First-principles data

Formula; Space group; Case; Functional; Remark; Result; observed
Pt5InGe; P4/mmm; -; PET-OMAD-S (machine-learned potential); -; bulk modulus K 203 GPa; -
SrZn2InGe; I4mm; -; PET-OMAD-S (machine-learned potential); -; bulk modulus K 53 GPa; -
β-GaSe; P63/mmc; -1% uniaxial strain along [0001]; HSE06+D3; -; "unit-cell parameter a 3.762 Å; c 16.22 Å; density 4.967 g cm⁻³; nearest-neighbor distance averaged over all atoms 2.452 Å; shortest Ga–neighbor distance in the first coordination shell 2.446 Å; d_max from Ga to its first coordination shell 2.457 Å"; "unstrained GaSe (hexagonal, P63/mmc): density 5.03 g/cm³; unstrained GaSe (β (GaS type), P63/mmc): a = 3.755 Å (β assignment uncertain)"
Rb2CuNiCl6; P-3m1; +2% (0001) biaxial strain; r2SCAN meta-GGA; -; "highest spin magnetic moment among all atomic sites 1.579 μB; elastic strain energy 2.388 meV/atom; ⟨σ_∥⟩ (tension positive) 0.826 GPa"; -
RbLuTe2; P63/mmc; -; BEEF-vdW; -; effective mass of electrons 0.50 m_e; -
MgSnBr6; P312; -; PBE0; -; calculated direct gap E_g,dir 2.371 eV; -
CuIn4; Im-3m; -; HSE06 hybrid DFT; -; calculated band gap E_g 0.00 eV; -
LaRuGe; P4/nmm; -; HSE06 hybrid DFT; -; calculated band gap E_g 0.00 eV; -
cubic TlMnCl3; -; -; SCAN; -; calculated band gap E_g 3.61 eV; -
ordered Hf0.5Zr0.5S1.75Se0.25; P3m1; -; r2SCAN+D3(BJ); -; calculated direct gap E_g,dir 1.353 eV; -
ordered In0.2Ga0.4Al0.4P; C2221; -; DFT (PBEsol); -; calculated band gap E_g 1.44 eV; -
LiSc2RuO6; C2/m; -; DFT (PBEsol); -; total magnetic moment per atom 0.29 Bohr magnetons per atom; -
Ni2Au; P-3m1; -; DFT-LDA; -; "density of states within about 0.2 eV of the Fermi energy 1.603 states/eV per atom; Fermi velocity averaged over the Fermi surface 2.147 10⁵ m/s; spin polarization around the Fermi energy -74.33 %; highest spin magnetic moment among all atomic sites 0.595 μB"; -
C2H2Cl4; P21/c; at 1 GPa; r2SCAN+D3(BJ); -; volume per atom 16.5 A^3/atom; -
CaLaCo4As4; P4/mmm; -; PBEsol+SOC; -; calculated band gap E_g 0.00 eV; -
chalcopyrite LiGaTe2; -; -; GW (G₀W₀@PBE); -; calculated band gap E_g 2.60 eV; band gap 2.41 eV
MnFe8Pt2Pd; Amm2; [001], [010] shear strain component = +4.5%; EV93; "not the ground state; doubtful: the cells may differ in a second way, such as a distortion that only some of them made, so their differences needn't come from the stated change"; density of states within about 0.4 eV of the Fermi energy 0.828 states/eV per atom; -
TaNiGa; Cmcm; -3% biaxial (010) strain at constant perpendicular cell length; MACE-MPA-0 (machine-learned potential); -; "elastic strain energy 33.63 meV/atom; ⟨σ_∥⟩ (tension positive) -13.44 GPa"; -
Sc4Ir3; R-3m; -; SCAN+rVV10; doubtful: it includes the strain energy of another functional's geometry; formation energy -1.05 eV atom⁻¹; -
ordered Bi2Se0.5S0.5Te2; Pm; -; PET-OMAD-S+D3(BJ) (machine-learned potential); -; bulk modulus K 43 GPa; -
NiAg6Al; P4/mmm; -; MACE-MPA-0 (machine-learned potential); -; "C44 45.57 GPa; ν_VRH 0.360"; -
Ta2FeCu; P4/mmm; -; r2SCAN meta-GGA; -; "density 13.66 g cm⁻³; nearest-neighbor distance averaged over all atoms 2.659 Å; unit-cell parameter a 3.095 Å; c 6.106 Å; Ta-site bond length averaged over the 14 nearest neighbours 2.845 Å"; -
SrTiB4; P6/mmm; -; SOGGA; -; density of states within about 0.2 eV of the Fermi energy 0.331 states/eV per atom; -
LaMgPO; R-3m; -; MACE-MPA-0 (machine-learned potential); without LO-TO splitting; highest Γ-point phonon frequency 435 1/cm; -
In2GaYN4; Amm2; -; PET-OMat-S (machine-learned potential); -; volume per atom 15.6 A^3/atom; -
BaLa2SnO6; R-3; -; SG4; -; effective mass of electrons 0.47 m_e; -
Ag4SnTe4; I-42m; -; r2SCAN meta-GGA; -; formation energy -0.03 eV atom⁻¹; -
VFe2C; Pna21; [100] axis strained uniaxially by -1.5%; DFT (PBEsol); -; "d_max from C to its first coordination shell 2.411 Å; average Poisson strain 0.550 %"; -
Mn2FeNi3; P4/mmm; -; PBEsol+SOC; -; "density of states within about 0.2 eV of the Fermi energy 1.202 states/eV per atom; highest spin magnetic moment among all atomic sites 2.439 μB; maximum absolute m_orb over all atomic sites 0.053 μB"; -
KMgBiBr6; P312; at 3 GPa; rSCAN; -; effective mass of electrons 0.72 m_e; -
PbNiC2O6; R-3m; at 5 GPa; HSE06 hybrid DFT; -; total magnetic moment per atom 0.20 Bohr magnetons per atom; -
C10H8I2N2Pt; C2/c; -; TM; doubtful; m_h* (harmonic average over directions) 3.139 m_e; -